## Na2CoGeO4 in #31
r²SCAN+U, for one domain at 0 K results
size of the longitudinal piezoelectric coefficient d along c: 16.3 pC/N

## FeRh6B3 in Cm, (100) surface
DFT-r2SCAN results
surface energy: 2.07 J/m²

## TaI2Cl2 in Immm
HSE06+D3 results
calculated least direct gap: 1.98 eV
density: 5.83 g/cm³
energy above competing phases: -38 meV/atom

## Ca3MnO4 in #12
Boltzmann equation in the hybrid HSE06 results
share of the lattice thermal conductivity that is tunnelling between modes at 300 K by the Boltzmann equation in HSE06: 13.00 %
mean width of the phonons, as a share of their frequency, at 300 K by the Boltzmann equation in HSE06: 5.50 %

## ε-iron monosilicide in #198
DFT-r2SCAN results
bulk modulus: 197 GPa
experiment: bulk modulus = 176 GPa (B20, single crystal, single-crystal X-ray diffraction)

## KIO3 (potassium iodate) in #161
DFT-HSE06 results
highest vibration at Γ, without the longitudinal shift, in HSE06: 829 cm⁻¹
strength of the strongest infrared line in HSE06: 1393 km/mol per formula unit
strength per volume of all the infrared lines in HSE06: 22.51 km/mol per Å³
share of the strongest infrared line in the strength of all, in HSE06: 67 %
frequency of the strongest infrared line in HSE06: 760 cm⁻¹

## Ca2Ti3O8(31-1) surface in #12
DFT-r2SCAN results
ionization energy: 6.91 eV

## RbAuPb2 in Cmcm
DFT-r2SCAN results
density: 8.89 g/cm³
energy above competing phases: -11 meV/atom
cohesive energy: 2.75 eV/atom
states at Fermi level: 0.28 per eV per atom

## AgMg2AlSe4 in I-42m
DFT-r2SCAN results
volume: 25.4 Å³ per atom

## Zr3ZnN in #63
DFT-r2SCAN results
spread of the superconducting gap over the Fermi surface in r2SCAN, with any correction for spin-orbit coupling: 62 %
London penetration depth without defects in r2SCAN, with any correction for spin-orbit coupling: 74 nm
coherence length without defects in r2SCAN, with any correction for spin-orbit coupling: 189 nm
product of λ and the phonons' mean square energy in r2SCAN, with any correction for spin-orbit coupling: 254 meV²
logarithmic mean energy of the phonons that couple in r2SCAN, with any correction for spin-orbit coupling: 16.9 meV

## La2InO(130) surface in #63
DFT-r2SCAN results
surface energy: 0.81 J/m²

## α-Zn2V2O7 in C2/c
DFT-HSE06 results
calculated band gap: 4.27 eV

## alpha-GeTe in R3m
r²SCAN+rVV10 results
formation energy: -0.04 eV per atom
experiment: formation enthalpy = -7.8 kcal/mol (298 K)

## Ti2SnO6 in #162
DFT-r2SCAN results
lattice thermal conductivity along a at 300 K by the Boltzmann equation in r2SCAN: 8.40 W/(m K)
lattice thermal conductivity along b at 300 K by the Boltzmann equation in r2SCAN: 8.40 W/(m K)
lattice thermal conductivity along c at 300 K by the Boltzmann equation in r2SCAN: 7.92 W/(m K)
free path beyond which half of the heat is carried at 300 K by the Boltzmann equation in r2SCAN: 81.1 nm
mean lattice thermal conductivity with one isotope of each element at 300 K by the Boltzmann equation in r2SCAN: 8.30 W/(m K)
share of the heat-carrying phonons' scattering that is by four-phonon collisions at 300 K by the Boltzmann equation in r2SCAN: 12.1 %

## TmZr5 in #189
phonons alone in r²SCAN, at 300 K results
mean free path of electrons at 300 K in r2SCAN, with any correction for spin-orbit coupling: 5.0 nm
phonon-limited resistivity at 300 K in r2SCAN, with any correction for spin-orbit coupling: 49.75 μΩ cm

## Mn3Nb6O11 in #164
r²SCAN+U results
remark: without scattering by spins
lattice thermal conductivity along a at 300 K by the Boltzmann equation in r2SCAN+U: 13.09 W/(m K)
lattice thermal conductivity along b at 300 K by the Boltzmann equation in r2SCAN+U: 13.09 W/(m K)
lattice thermal conductivity along c at 300 K by the Boltzmann equation in r2SCAN+U: 11.02 W/(m K)
lattice thermal conductivity in its best direction at 300 K by the Boltzmann equation in r2SCAN+U: 13.09 W/(m K)
mean lattice thermal conductivity with one isotope of each element at 300 K by the Boltzmann equation in r2SCAN+U: 12.41 W/(m K)

## Zr2Be2In in #127
DFT-r2SCAN results
density: 6.26 g/cm³
energy above competing phases: -24 meV/atom
cohesive energy: 4.62 eV/atom
states at Fermi level: 0.45 per eV per atom

## Ba2Ni2I in #166
DFT-r2SCAN results
formation energy: -0.64 eV per atom

## Sc2GeS in #166
DFT-HSE06 results
magnetic moment: 0.00 μB per atom

## YBi3O6 in #148
DFT-r2SCAN results
bulk modulus: 54 GPa

## Sc8RuAg2 in #12
DFT-r2SCAN results
volume: 21.5 Å³ per atom

## NaCaBi2 in #123
DFT-r2SCAN results
density: 6.86 g/cm³
energy above competing phases: 15 meV/atom
cohesive energy: 2.58 eV/atom
states at Fermi level: 0.27 per eV per atom

## ordered Cd0.5Zn0.5Se0.5S0.5 in #160
DFT-r2SCAN results
volume: 24.0 Å³ per atom

## MgZn2Te3 in #44
DFT-r2SCAN results
bulk modulus: 45 GPa